ferroelectric TaLiO3 (R3c) was studied in r2SCAN, where its quadrupole coupling size (Ta) equals 318 MHz, its highest NQR line (Ta) equals 68.1 MHz, its field gradient Vzz (O) equals 2.10 ×10²¹ V/m², its field gradient's asymmetry (O) equals 0.70, its quadrupole coupling size (O) equals 1.30 MHz and its highest NQR line (O) equals 0.361 MHz.

CuCa2P (P21/m) was studied in r2SCAN shifted to the HSE06 gap, where its refractive index at 589 nm (nearly perpendicular to the bc plane) equals 2.39, its refractive index at 589 nm (along b) equals 4.18 and its refractive index at 589 nm (at 3° from c) equals 3.41.

IrLiNa2H6 (P-3m1) was studied in r2SCAN, where its mean Bader charge (Na) equals 0.86 e, its mean Bader charge (Li) equals 0.88 e, its mean Bader charge (Ir) equals -0.08 e and its mean Bader charge (H) equals -0.42 e.

Within r2SCAN, Cu9Ni2La (I41/amd) is found to have a resistivity times mean free path along worst axis of 16.8 ×10⁻¹⁶ Ω m².

AgPdCl2F4 (P-1) was studied in r2SCAN, where its resistivity times mean free path along worst axis equals 129 ×10⁻¹⁶ Ω m² and its spin polarisation of current equals -94 %.

Within r2SCAN, SnV4C2P (P-6m2) is found to have a plasma frequency of 2.93 eV, a rms Fermi velocity of 2.68 ×10⁵ m/s, a resistivity times mean free path of 17.3 ×10⁻¹⁶ Ω m², a lowest plasma frequency of 2.16 eV, a highest plasma frequency of 3.25 eV and a resistivity times mean free path along best axis of 14.3 ×10⁻¹⁶ Ω m².

Within r2SCAN, Ag5F6 (C2/m) is found to have a net moment of 0.0 μB per atom.

Zn3Sm (Pnma) was studied in r2SCAN, where its wavelength (dip in reflectance) equals 480 nm and its reflectance (dip in reflectance) equals 51 %.

Within r2SCAN, AgRu4Zr5 (P4/mmm) is found to have a volume of 18 Å³ per atom.

La5AlSe4 (I4/m) was studied in r2SCAN+rVV10, where its states at the Fermi level per eV per atom of its element (La 5d) equals 0.53, its states at the Fermi level per eV per atom of its element (La 4f) equals 0.11, its states at the Fermi level per eV per atom of its element (Al 3p) equals 0.44 and its states at the Fermi level per eV per atom of its element (Se 4p) equals 0.054.

Within r2SCAN+rVV10, BiLiFr2Br6 (Fm-3m) is found to have a volume of 34 Å³ per atom.

MoO2 (R3m) was studied in r2SCAN+U+rVV10, where its hole mass (in the ab plane) equals 0.42 m_e and its hole mass (along c) equals 1.7 m_e.

MgSr2BaCl8 (P2/m) was studied in r2SCAN+rVV10, where its volume equals 30 Å³ per atom.

SnInRbF6 (P312) was studied in r2SCAN, where its energy of formation equals -2.7 eV per atom.

Al2Zn4Mg (I4/mmm) was studied in r2SCAN, where its colour CIELAB (L*) equals 93, its colour CIELAB (a*) equals 0.00, its colour CIELAB (b*) equals 0.00 and its colour CIELAB (C*) equals 0.00.

Within r2SCAN, Rh3YC (Pm-3m) is found to have a nearest neighbours (Rh–C) of 2.08 Å and a nearest neighbours (Y–Rh) of 2.93 Å.

Within r2SCAN, Au3MoV12 (Pmmm) is found to have a states at Fermi level with spin-orbit coupling of 1.09 per eV per atom.

Al3V2Ti2 (Cmmm) was studied in r2SCAN, where its quadrupole coupling size (V) equals 1.21 MHz and its highest NQR line (V) equals 0.255 MHz.

Ga5CuBa2 (Cmcm) was studied in r2SCAN, where its interband ε2 (0.5 eV) equals 24, its interband ε2 (0.75 eV) equals 30, its interband ε2 (1 eV) equals 23, its interband ε2 (1.25 eV) equals 22, its interband ε2 (1.5 eV) equals 24 and its interband ε2 (2 eV) equals 21.

Measurements on SrRuO3 (Pnma) find a longitudinal speed of sound of 6.312 km/s (polycrystal, 295 K, experimental column of Table IV), a transverse speed of sound of 3.083 km/s (polycrystal, 295 K, experimental column of Table IV) and a Debye temperature of 448 K (polycrystal, from elastic constants, speeds of sound). SrRuO3 (R-3c) was studied in r2SCAN (remark: metallic, and in good metals electrons carry most of the heat), where its bulk over shear modulus equals 2.74, its longitudinal sound speed equals 6.60 km/s, its transverse sound speed equals 3.27 km/s, its mean sound speed equals 3.67 km/s, its Debye temperature equals 475 K and its minimum lattice thermal conductivity equals 1.4 W/(m K).

Within r2SCAN+rVV10, C4H7NO4 (C2/c) is found to have an electron mass (at 3° from c) of 1.9 m_e, an electron mass (along b) of 2.8 m_e and an electron mass (at 3° from the normal to the bc plane) of 37 m_e.

Within r2SCAN, IrRhY2 (P4/mmm) is found to have a reflectance (450 nm) of 32 %, a reflectance (550 nm) of 49 %, a reflectance (633 nm) of 60 % and a reflectance (650 nm) of 62 %.

Cr2CaS4 (Imma) was studied in r2SCAN, where its net moment equals 0.9 μB per atom.

Within r2SCAN, Pd2BaGe (Pmmn) is found to have a resistivity times mean free path along worst axis of 243 ×10⁻¹⁶ Ω m².